At the r2SCAN+U level, BaFeBP2O9 (P-1) shows an elastic constant C44 of 62.8 GPa, an elastic constant C55 of 53.6 GPa, an elastic constant C66 of 52.2 GPa, an elastic constant C14 of -8.6 GPa, an elastic constant C15 of -4.7 GPa and an elastic constant C16 of -3.4 GPa.

According to r²SCAN, orthorhombic TlCuHfSe3 (Cmcm) has an elastic constant C44 of 11.0 GPa, an elastic constant C55 of 28.6 GPa and an elastic constant C66 of 22.2 GPa.

According to r2SCAN+rVV10, monoclinic Rb6InP3S14 (C2/c) has an elastic constant C46 of -0.3 GPa.

According to r²SCAN, hexagonal Sr2Ni2AsP (P-6m2) has an elastic constant C11 of 155 GPa, an elastic constant C12 of 70.0 GPa, an elastic constant C13 of 40.4 GPa, an elastic constant C33 of 118 GPa and an elastic constant C44 of 37.8 GPa.

According to r2SCAN+rVV10, monoclinic BiSbF8 (P2_1/m) has an elastic constant C46 of -1.0 GPa.

At the r²SCAN level, cubic MgTiIrGa (F-43m) shows an elastic constant C11 of 195 GPa, an elastic constant C12 of 145 GPa and an elastic constant C44 of 117 GPa.

According to r²SCAN, tetragonal Zr5NiSb9 (P4/n) has an elastic constant C16 of -22.6 GPa.

According to r²SCAN, PdTi3S6 (R-3) has an elastic constant C15 of -6.2 GPa.

According to r²SCAN, tetragonal CaTaRh (P4/nmm) has an elastic constant C11 of 165 GPa, an elastic constant C12 of 73.6 GPa, an elastic constant C13 of 50.7 GPa, an elastic constant C33 of 78.2 GPa, an elastic constant C44 of 30.3 GPa and an elastic constant C66 of 45.0 GPa.

According to r²SCAN, orthorhombic CaZrO3 (Pbam) has an elastic constant C44 of 76.6 GPa, an elastic constant C55 of 83.9 GPa and an elastic constant C66 of 92.4 GPa.

According to r2SCAN+rVV10, monoclinic La6P3TeS2 (C2/m) has an elastic constant C44 of 76.6 GPa, an elastic constant C55 of 35.8 GPa, an elastic constant C66 of 30.7 GPa, an elastic constant C15 of 22.2 GPa, an elastic constant C25 of -11.4 GPa and an elastic constant C35 of -8.8 GPa.

According to r²SCAN, o-MAX TiMo2AlC2 has an elastic constant C11 of 410 GPa, an elastic constant C12 of 158 GPa, an elastic constant C13 of 143 GPa, an elastic constant C33 of 390 GPa and an elastic constant C44 of 160 GPa.

At the r2SCAN+rVV10 level, 2H-MoTe2 (P6_3/mmc) shows an elastic constant C11 of 129 GPa, an elastic constant C12 of 32.6 GPa, an elastic constant C13 of 11.5 GPa, an elastic constant C33 of 43.5 GPa and an elastic constant C44 of 18.1 GPa. As measured, it has a C33 of 54 GPa (Raman interlayer breathing mode frequencies) and a C44 of 25 GPa (Raman interlayer shear mode frequencies).

According to r²SCAN, orthorhombic ScMg2In (Cmcm) has an elastic constant C44 of 37.0 GPa, an elastic constant C55 of 18.6 GPa and an elastic constant C66 of 25.2 GPa.

According to r²SCAN, tetragonal NbV2Ru3 (P4/mmm) has an elastic constant C11 of 424 GPa, an elastic constant C12 of 158 GPa, an elastic constant C13 of 183 GPa, an elastic constant C33 of 372 GPa, an elastic constant C44 of 88.4 GPa and an elastic constant C66 of 81.7 GPa.

According to r²SCAN, orthorhombic Mn3Ni2RhAs3 (Amm2) has an elastic constant C44 of 59.8 GPa, an elastic constant C55 of 42.1 GPa and an elastic constant C66 of 43.4 GPa.

At the r2SCAN+rVV10 level, monoclinic C6H10O5 (C2) shows an elastic constant C11 of 45.2 GPa, an elastic constant C12 of 9.2 GPa, an elastic constant C13 of 2.1 GPa, an elastic constant C22 of 40.2 GPa, an elastic constant C23 of 5.3 GPa and an elastic constant C33 of 36.3 GPa.

According to r2SCAN+rVV10, monoclinic Ba2SrSnSe4 (P2/m) has an elastic constant C44 of 36.0 GPa, an elastic constant C55 of 36.4 GPa, an elastic constant C66 of 26.1 GPa, an elastic constant C15 of -13.9 GPa, an elastic constant C25 of 13.9 GPa and an elastic constant C35 of 0.8 GPa.

At the r²SCAN level, hexagonal CaMg14Ti (P-6m2) shows an elastic constant C11 of 57.0 GPa, an elastic constant C12 of 41.8 GPa, an elastic constant C13 of 16.3 GPa, an elastic constant C33 of 85.5 GPa and an elastic constant C44 of 20.9 GPa.

At the r²SCAN level, LaAu2Ga2 (I4/mmm) shows an elastic constant C11 of 147 GPa, an elastic constant C12 of 53.9 GPa, an elastic constant C13 of 87.2 GPa, an elastic constant C33 of 139 GPa, an elastic constant C44 of 37.9 GPa and an elastic constant C66 of 23.0 GPa.

According to r²SCAN, hexagonal Sc3IrAl3Si2 (P-62m) has an elastic constant C11 of 218 GPa, an elastic constant C12 of 59.2 GPa, an elastic constant C13 of 74.6 GPa, an elastic constant C33 of 234 GPa and an elastic constant C44 of 109 GPa.

At the r²SCAN level, CuZnGe2O6 (C2/c) (remark: elastically unstable) shows an elastic constant C46 of 30.5 GPa.

According to r2SCAN+U, triclinic TiTaV2O6 (P1) has an elastic constant C44 of 94.8 GPa, an elastic constant C55 of 93.3 GPa, an elastic constant C66 of 73.9 GPa, an elastic constant C14 of 12.6 GPa, an elastic constant C15 of -7.1 GPa and an elastic constant C16 of -6.0 GPa.

According to r2SCAN+rVV10, Sn8Te4Se3S (R-3m) has an elastic constant C11 of 92.9 GPa, an elastic constant C12 of 25.0 GPa, an elastic constant C13 of 38.8 GPa, an elastic constant C33 of 74.4 GPa, an elastic constant C44 of 50.6 GPa and an elastic constant C14 of -21.7 GPa.

At the r²SCAN level, tetragonal MoNi4 (I4/m) shows an elastic constant C11 of 349 GPa, an elastic constant C12 of 185 GPa, an elastic constant C13 of 211 GPa, an elastic constant C33 of 330 GPa, an elastic constant C44 of 141 GPa and an elastic constant C66 of 116 GPa.

At the r2SCAN+U level, cubic BiCu3Co4O12 (Im-3) shows an elastic constant C11 of 453 GPa, an elastic constant C12 of 138 GPa and an elastic constant C44 of 115 GPa.

According to r2SCAN+rVV10, orthorhombic Y2ScSe4 (Imma) has an elastic constant C44 of 36.0 GPa, an elastic constant C55 of 33.7 GPa and an elastic constant C66 of 53.9 GPa.

According to r²SCAN, monoclinic Rb2Mg(SeO4)2·6H2O (P2_1/c) has an elastic constant C46 of 0.2 GPa.

According to r2SCAN+U, monoclinic Sr3Co2NbO9 (C2) has an elastic constant C44 of 57.0 GPa, an elastic constant C55 of 81.0 GPa, an elastic constant C66 of 58.8 GPa, an elastic constant C15 of 14.1 GPa, an elastic constant C25 of 8.4 GPa and an elastic constant C35 of 5.5 GPa.

At the r2SCAN+U level, orthorhombic CaNi4O6 (Cmcm) shows an elastic constant C11 of 303 GPa, an elastic constant C12 of 109 GPa, an elastic constant C13 of 104 GPa, an elastic constant C22 of 277 GPa, an elastic constant C23 of 134 GPa and an elastic constant C33 of 256 GPa.

According to r²SCAN, rhombohedral TlCd(NO2)3 (R3) has an elastic constant C11 of 55.3 GPa, an elastic constant C12 of 27.8 GPa, an elastic constant C13 of 29.0 GPa, an elastic constant C33 of 49.1 GPa, an elastic constant C44 of 19.3 GPa and an elastic constant C14 of 5.5 GPa.

According to r2SCAN+rVV10, monoclinic GeO2N (Pm) has an elastic constant C11 of 37.5 GPa, an elastic constant C12 of 4.1 GPa, an elastic constant C13 of 9.4 GPa, an elastic constant C22 of 238 GPa, an elastic constant C23 of 7.2 GPa and an elastic constant C33 of 16.8 GPa.